Q: What does SG4 give for orthorhombic Au8In2SnPbSb4 [No. 65]?
A: The near-Fermi-level density of states (DOS, window half-width ≈ 0.4 eV) is 0.433 states/eV per atom.

Task: estimate the DFT (LDA) result for orthorhombic Os2Au5Si [No. 55] (at the lattice parameters of Fe2Au5Si).
Answer: near-Fermi-level density of states (DOS, window half-width ≈ 0.4 eV) 0.655 states/eV per atom

Q: What does DFT (LDA) give for orthorhombic Ti6MnCo [No. 65]?
A: The near-Fermi-level density of states (DOS, window half-width ≈ 0.4 eV) is 1.301 states/eV per atom.

Q: What does HISS give for tetragonal Fe3Pd4Si [No. 139] (remark: not the ground state; doubtful)?
A: The near-Fermi-level density of states (DOS, window half-width ≈ 0.4 eV) is 0.236 states/eV per atom.

Q: What does DFT-r2SCAN give for tetragonal YbMnSb2 [No. 129] (all spins aligned parallel) (remark: 4f moments left out)?
A: The near-Fermi-level density of states (DOS, window half-width ≈ 0.4 eV) is 0.350 states/eV per atom, the spin polarization ratio near the Fermi energy is -45.54 % and the maximum spin magnetic moment on a single atom is 4.018 Bohr magnetons.
As measured, YbMnSb2 (orthorhombic Pnma) has an ordered moment of 3.17 μB (single crystal, for Mn, single-crystal neutron diffraction).

Task: estimate the DFT-PBEsol result for hexagonal TaTiPtAl3 [No. 186].
Answer: near-Fermi-level density of states (DOS, window half-width ≈ 0.4 eV) 0.695 states/eV per atom

Task: estimate the DFT-r2SCAN result for tetragonal Sc2CoIn8 [No. 123].
Answer: near-Fermi-level density of states (DOS, window half-width ≈ 0.4 eV) 0.421 states/eV per atom, Voigt–Reuss–Hill shear modulus 32.10 GPa, polycrystalline Young's modulus (Hill) 84.04 GPa, elastic tensor component C11 127.7 GPa, elastic tensor component C12 44.32 GPa and elastic tensor component C13 48.02 GPa

Q: What does optB88-vdW give for tetragonal WCo2Pt [No. 139] (external pressure of 5 GPa)?
A: The near-Fermi-level density of states (DOS, window half-width ≈ 0.4 eV) is 1.082 states/eV per atom and the maximum spin magnetic moment on a single atom is 0.452 Bohr magnetons.